Calculated properties

monoclinic InGa₂AlO₆ in Cm, no. 8 by PBE+D3 → energy of formation -1.97 eV per atom
orthorhombic Co₃IrSi₈ in Cmmm, no. 65 by DFT (PBEsol) → energy of formation -0.56 eV per atom
trigonal KLiSO in P3m1, no. 156 by revPBE (remark: doubtful: it includes the strain energy of another functional's geometry) → energy of formation -0.92 eV per atom
orthorhombic Hg₂SeTe in Pmmm, no. 47 by revTPSS (remark: doubtful: it includes the strain energy of another functional's geometry) → energy of formation -0.03 eV per atom
orthorhombic Mg₂TlAlI₈ in Cmmm, no. 65 by PET-MAD-S 1.6 (machine-learned potential) → energy of formation -0.99 eV per atom
cubic AgS in F-43m, no. 216 by r2SCAN meta-GGA (remark: doubtful: it includes the strain energy of another functional's geometry) → energy of formation 0.11 eV per atom
CdZnO2 in P4/mmm by rev-vdW-DF2 → energy of formation -1.08 eV per atom
SrPbZrTiO6 in Pm by r2SCAN meta-GGA (remark: doubtful: it includes the strain energy of another functional's geometry) → energy of formation -3.10 eV per atom
Co3Ni3Cd2N2 in P-4m2 by DFT (PBEsol) → energy of formation -0.08 eV per atom
trigonal Ru₃Co₂ in P-3m1, no. 164 by DFT-LDA (remark: doubtful: it includes the strain energy of another functional's geometry) → energy of formation 0.64 eV per atom
orthorhombic TiZrSi₄ in F222, no. 22 by DFT (PBEsol) → energy of formation -0.63 eV per atom
rhombohedral Cs₄TlNbBr₁₂ in R-3m, no. 166 by SCAN (remark: doubtful: it includes the strain energy of another functional's geometry) → energy of formation -1.53 eV per atom
rhombohedral HfCr₄C₅ in R-3m, no. 166 by PET-OMat-S (machine-learned potential) → energy of formation -0.03 eV per atom
trigonal Li₆In₅Ga in P3m1, no. 156 by DFT (PBE) → energy of formation -0.28 eV per atom
HgGaO2 in P4mm by PBE+D3(BJ) → energy of formation -0.60 eV per atom
trigonal SiGe₇ in P3m1, no. 156 by PET-OMat-S (machine-learned potential) → energy of formation 0.01 eV per atom
tetragonal IrGa₃ in P4₂/mnm, no. 136 by DFT-LDA (remark: doubtful: it includes the strain energy of another functional's geometry) → energy of formation -0.34 eV per atom [expt.: formation enthalpy -165 kJ/mol, or -0.427 eV/atom (298 K, direct synthesis calorimetry)]
monoclinic AlB₃N₂As₂ in Cm, no. 8 by r2SCAN meta-GGA → energy of formation -0.26 eV per atom
tetragonal BaTiO₂Te in I4mm, no. 107 by MACE-MPA-0 (machine-learned potential) → energy of formation -2.14 eV per atom
orthorhombic RuCo₃ in Cmc2₁, no. 36 by SevenNet-0 (machine-learned potential) → energy of formation 0.10 eV per atom
orthorhombic SbB₃N₄ in Pmm2, no. 25 by PET-MAD-S 1.6 (machine-learned potential) (remark: doubtful: it includes the strain energy of another functional's geometry) → energy of formation -0.05 eV per atom
rhombohedral AgFeMn₂O₆ in R3, no. 146 by r2SCAN meta-GGA (remark: doubtful: it includes the strain energy of another functional's geometry) → energy of formation -1.59 eV per atom
trigonal WReS₂Se₂ in P3m1, no. 156 by PET-OMat-S (machine-learned potential) (remark: doubtful: it includes the strain energy of another functional's geometry) → energy of formation -0.42 eV per atom
orthorhombic MoTaN₂ in Pnnm, no. 58 by r2SCAN meta-GGA (remark: doubtful: it includes the strain energy of another functional's geometry) → energy of formation -0.84 eV per atom
CsCl-type LiPd in Pm-3m, no. 221 by DFT (PBEsol) → energy of formation -0.36 eV per atom
PbSe in P63/mmc by MACE-MPA-0 (machine-learned potential) → energy of formation -0.48 eV per atom [expt.: PbSe (NaCl type, Fm-3m): formation enthalpy -23.8 kcal/mol (298 K)]
rhombohedral ZnMnS₂ in R3m, no. 160 by SevenNet-0 (machine-learned potential) (remark: not the ground state) → energy of formation -0.68 eV per atom
cubic Ba₃WO₆ in Fm-3m, no. 225 by DFT (PBEsol) → energy of formation -2.69 eV per atom
rhombohedral CdZnSi₂O₆ in R3, no. 146 by DFT (PBE) → energy of formation -2.02 eV per atom
cubic La₂O₃ by MACE-MPA-0 (machine-learned potential) → energy of formation -3.63 eV per atom [expt.: La2O3 (P-3m1): formation enthalpy -1797 kJ/mol, or -3.7249 eV/atom]
orthorhombic Ga₂AsSb in Pmm2, no. 25 by LAK (remark: doubtful: it includes the strain energy of another functional's geometry) → energy of formation -0.34 eV per atom
trigonal Ge₂Si₃C₃Sn₂ in P3m1, no. 156 by rVV10 → energy of formation 0.34 eV per atom